compound  symmetry  case  theory  remark  formation energy [eV per atom]  expt.
yttrium tantalate  P2₁  -  LDA  doubtful: it includes the strain energy of another functional's geometry  -3.60  YTaO4 (M' monoclinic, P2/c): formation enthalpy = -2067 kJ/mol, or -3.571 eV/atom (powder, 298 K, oxide melt solution calorimetry with literature oxide enthalpies)
molybdenum diselenide  P2₁/m  -  vdW-DF  doubtful: it includes the strain energy of another functional's geometry  -0.46  MoSe2 (P63/mmc): formation enthalpy = -234.2 kJ/mol (powder, 298.15 K, fluorine-combustion calorimetry)
PtIrSi₂  Pmc2₁  -  PBEsol  -  -0.77  -
Bi₂O₂IBr  Pmn2₁  -  r2SCAN  -  -1.12  -
ordered Hf₀.₅Zr₀.₅N  P3m1  -  WC  doubtful: it includes the strain energy of another functional's geometry  -1.93  -
antimony triselenide  Pnma  -  PBE+D3(BJ)  -  -0.27  formation enthalpy = -127.7 kJ/mol (298 K)
CdPbCs₂Br₅Cl  Pmmm  -  r2SCAN  -  -1.60  -
γ-tin(II) fluoride  -  -  LAK  doubtful: it includes the strain energy of another functional's geometry  -2.57  SnF2 (C2/c): formation enthalpy = -648.5 kJ/mol (298.15 K)
In4S3  Pnnm  -  SevenNet-0 (machine-learned potential)  -  -0.45  -
YKF₂I₂  R3m  ultrathin sheet, 1 layer  LDA  -  -2.57  -
In₃Se₂S  Cm  -  SevenNet-0+D3(BJ) (machine-learned potential)  -  -0.53  -
ReWS₄  C2/m  -  rev-vdW-DF2  -  -0.69  -
ordered Sn₀.₃₇₅Si₀.₆₂₅  P-43m  -  PBEsol  -  0.13  -
chromium(III) iodide  -  ultrathin sheet  PBEsol  -  -0.61  -
SnPdAuAg  Pmn2₁  -  PET-OMat-S (machine-learned potential)  -  -0.22  -
SnSi₂Ge₃  P3m1  -  PET-OMat-S (machine-learned potential)  -  0.08  -